Calculated properties

monoclinic C₂H₁₂B₂N₂ (P2₁/c, no. 14) was studied in r2SCAN+D3(BJ) (remark: doubtful), where its cell parameter along the c axis equals 9.644 angstrom.
tetragonal Rb₂SnH₅F (I4mm, no. 107) (uniaxially strained by +2.25% along [100]) was studied in HSE06 hybrid DFT, where its cell parameter along the c axis equals 9.134 angstrom, its density ρ equals 3.186 g/cc, its mean distance to the closest neighbouring atom equals 2.124 angstrom and its ⟨ε⊥⟩ equals -0.667 %.
Within r2SCAN meta-GGA, rhombohedral Ag₂F₃ (R-3c, no. 167) (initially R-3c) (remark: doubtful) is found to have a cell parameter along the c axis of 13.72 angstrom.
rhombohedral AlBSb₂ (R3m, no. 160) (+2.25% equibiaxial strain in (10-10)) was studied in r2SCAN meta-GGA, where its cell parameter along the c axis equals 41.32 angstrom, its density ρ equals 4.763 g/cc, its mean distance to the closest neighbouring atom equals 2.434 angstrom, its minimum first-shell distance around Sb equals 2.310 angstrom, its distance from Sb to its farthest first-shell neighbor equals 2.739 angstrom and its εzz (z normal to the (10-10) plane) equals -1.125 %.
Within DFT (PBEsol), rhombohedral Ag₃GeF₇ (R3m, no. 160) (uniaxially strained by +1.5% along [11-20]) is found to have a cell parameter along the c axis of 9.774 angstrom, a density ρ of 6.164 g/cc, a mean distance to the closest neighbouring atom of 2.048 angstrom, a minimum first-shell distance around Ag of 2.389 angstrom, a distance from Ag to its farthest first-shell neighbor of 2.598 angstrom and a ⟨ε⊥⟩ of -0.616 %.
tetragonal Ca₃Ga₂O₆ (I4/mmm, no. 139) (uniaxially strained by +2% along [100]) was studied in r2SCAN meta-GGA, where its cell parameter along the c axis equals 19.05 angstrom, its density ρ equals 4.345 g/cc, its mean distance to the closest neighbouring atom equals 2.008 angstrom, its minimum first-shell distance around O equals 1.860 angstrom, its distance from O to its farthest first-shell neighbor equals 1.953 angstrom and its ⟨ε⊥⟩ equals -0.867 %.
Within HSE06 hybrid DFT, chalcopyrite CuBS₂ (+0.8% equibiaxial strain in (100)) is found to have a cell parameter along the c axis of 9.020 angstrom, a density ρ of 4.037 g/cc, a mean distance to the closest neighbouring atom of 2.030 angstrom, a minimum first-shell distance around S of 1.940 angstrom, a distance from S to its farthest first-shell neighbor of 1.946 angstrom and an εzz (z normal to the (100) plane) of -0.761 %. When unstrained CuBS2 (I-42d) is measured, a = 5.044, c = 8.947 Å (powder X-ray diffraction).
rhombohedral Cu₃TaS₃Te (R3m, no. 160) (uniaxially strained by -2% along [1-100]) was studied in HSE06 hybrid DFT, where its cell parameter along the c axis equals 9.509 angstrom, its density ρ equals 5.468 g/cc, its mean distance to the closest neighbouring atom equals 2.354 angstrom, its minimum first-shell distance around Te equals 2.622 angstrom, its distance from Te to its farthest first-shell neighbor equals 2.636 angstrom and its ⟨ε⊥⟩ equals 0.560 %.
Ta2O5 (Pnma) was studied in r2SCAN meta-GGA (remark: doubtful: two programs disagree under PBEsol), where its cell parameter along the c axis equals 9.956 angstrom.
tetragonal Sc₅Cu₄Al (P4/mmm, no. 123) (uniaxially strained by +4.5% along [100]) was studied in r2SCAN meta-GGA, where its cell parameter along the c axis equals 16.35 angstrom, its density ρ equals 4.758 g/cc, its mean distance to the closest neighbouring atom equals 2.819 angstrom, its minimum first-shell distance around Cu equals 2.788 angstrom, its distance from Cu to its farthest first-shell neighbor equals 2.845 angstrom and its ⟨ε⊥⟩ equals -1.621 %.
hexagonal Cu₇Ag (P-6m2, no. 187) (+1.5% equibiaxial strain in (10-10)) was studied in r2SCAN meta-GGA, where its cell parameter along the c axis equals 4.268 angstrom, its density ρ equals 9.229 g/cc, its mean distance to the closest neighbouring atom equals 2.538 angstrom, its minimum first-shell distance around Cu equals 2.492 angstrom, its distance from Cu to its farthest first-shell neighbor equals 2.746 angstrom and its εzz (z normal to the (10-10) plane) equals -1.754 %.
Mo4CrSi3 (I4/mcm) (-0.5% biaxial strain in the (100) plane) was studied in r2SCAN meta-GGA, where its cell parameter along the c axis equals 4.749 angstrom, its density ρ equals 7.938 g/cc, its mean distance to the closest neighbouring atom equals 2.480 angstrom, its minimum first-shell distance around Cr equals 2.374 angstrom, its distance from Cr to its farthest first-shell neighbor equals 2.461 angstrom and its εzz (z normal to the (100) plane) equals 0.393 %.
PuGe2 (C2/c) (+0.75% uniaxial strain along [001]) was studied in DFT (PBEsol), where its cell parameter along the c axis equals 8.383 angstrom.
Within r2SCAN meta-GGA, tetragonal Ba₂TcSe₄ (I4/mmm, no. 139) (+2.4% equibiaxial strain in (100)) is found to have a cell parameter along the c axis of 17.18 angstrom, a density ρ of 5.644 g/cc, a mean distance to the closest neighbouring atom of 2.769 angstrom, a minimum first-shell distance around Tc of 2.376 angstrom, a distance from Tc to its farthest first-shell neighbor of 2.755 angstrom and an εzz (z normal to the (100) plane) of -1.921 %.
Within r2SCAN meta-GGA, tetragonal ordered TiIn₀.₅Al₀.₅ (P4/mmm, no. 123) (+1.6% equibiaxial strain in (100)) is found to have a cell parameter along the c axis of 8.477 angstrom, a density ρ of 5.510 g/cc, a mean distance to the closest neighbouring atom of 2.841 angstrom, a minimum first-shell distance around In of 2.871 angstrom, a distance from In to its farthest first-shell neighbor of 3.078 angstrom and an εzz (z normal to the (100) plane) of -0.855 %.
tetragonal NaFe₂Sb₂ (I4/mmm, no. 139) (uniaxially strained by +0.8% along [100]) was studied in DFT (PBEsol), where its cell parameter along the c axis equals 17.03 angstrom, its density ρ equals 6.122 g/cc, its mean distance to the closest neighbouring atom equals 2.697 angstrom, its minimum first-shell distance around Fe equals 2.455 angstrom, its distance from Fe to its farthest first-shell neighbor equals 2.603 angstrom and its ⟨ε⊥⟩ equals -0.358 %.